Calculated properties

orthorhombic Nb5Sn (100) surface (space group No. 65), d_slab = 6.9 Å
functional: r2SCAN+SOC
calculated band gap: 0.00 eV

hexagonal Hf3CoNi2Al3 (space group No. 189)
functional: vdW-DF3-opt2
calculated band gap: 0.00 eV

Y3Sn7 (space group Cmmm), (100) surface, 6.5 Å film
functional: r2SCAN+rVV10
calculated band gap: 0.00 eV

monoclinic ordered PbS0.4Se0.2Te0.4 (010) surface (space group No. 12), d_slab = 8.7 Å
functional: HSE06 hybrid DFT
calculated band gap: 1.65 eV

monoclinic ordered Cd0.25Hg0.25Zn0.5Se0.625S0.375 (space group No. 6)
functional: LMBJ
calculated band gap: 1.37 eV

tetragonal Nb8Ir (110) surface (space group No. 139), d_slab = 6.8 Å
functional: HSE06 hybrid DFT
calculated band gap: 0.00 eV

Ge3Si2C (space group P3m1), (11-20) surface, 9.2 Å film
functional: HSE06 hybrid DFT
calculated band gap: 0.24 eV

tetragonal zinc cyanamide (ZnCN2) (space group No. 122)
functional: M06-2X
calculated band gap: 7.06 eV
experiment: band gap 4.32 eV (indirect gap)

trigonal Mg2Y3In (11-20) surface (space group No. 164), d_slab = 10.6 Å
functional: optB86b-vdW
calculated band gap: 0.00 eV

orthorhombic rubidium pentafluoroantimonate (Rb2SbF5) (space group No. 63), (001) surface plane, d_slab = 16.9 Å
functional: HSE06 hybrid DFT
calculated band gap: 5.35 eV

tetragonal ordered In0.2Al0.8Sb (space group No. 82)
functional: HISS+SOC
calculated band gap: 1.69 eV

tetragonal MgRh2Al (110) surface (space group No. 123), d_slab = 6.4 Å
functional: WC
calculated band gap: 0.00 eV

Heusler HfNi2Al (110) surface, d_slab = 6.4 Å
functional: DFT (PBEsol)
calculated band gap: 0.00 eV
experiment: bulk HfNi2Al (Heusler, Fm-3m): band gap 0 eV (a metal, no gap)

tetragonal InSn2Se4 (110) surface (space group No. 122), d_slab = 10.4 Å
functional: HSE06 hybrid DFT
calculated band gap: 0.00 eV

monoclinic TaSnSe4 (space group No. 12), isolated sheet, 2-layer slab
functional: HSE06+D3(BJ)
calculated band gap: 0.00 eV

rhombohedral ordered CdSe0.6Te0.4 (010) surface (space group No. 160), d_slab = 6.6 Å
functional: HSE06 hybrid DFT
calculated band gap: 2.23 eV
experiment: CdSe0.6Te0.4 (hexagonal, P63mc): band gap 1.55 eV (film, optical absorption)

KLi2F3 (space group I4/mmm), (100) surface, 3.8 Å film
functional: vdW-DF2
calculated band gap: 5.08 eV

tetragonal Y4ZnAl3 (space group No. 123)
functional: r2SCAN meta-GGA
calculated band gap: 0.00 eV

monoclinic LaZnGa3 (001) surface (space group No. 11), d_slab = 5.7 Å
functional: HSE06 hybrid DFT
calculated band gap: 0.00 eV

tetragonal Hf2Co2In (100) surface (space group No. 127), d_slab = 3.5 Å
functional: DFT (PBEsol)
calculated band gap: 0.00 eV

orthorhombic Sr2Au (space group No. 58)
functional: HSE06 hybrid DFT
calculated band gap: 0.00 eV

monoclinic AgZnInSe3 (010) surface (space group No. 8), d_slab = 8.3 Å
functional: HSE06 hybrid DFT
calculated band gap: 2.12 eV

hexagonal Sc3NiAl5 (10-10) surface (space group No. 189), d_slab = 11.6 Å
functional: DFT (PBEsol)
calculated band gap: 0.00 eV

monoclinic lanthanum aluminate (LaAlO3) (space group No. 15)
functional: revTPSS
calculated band gap: 4.60 eV
experiment: LaAlO3 (amorphous): band gap 5.6 eV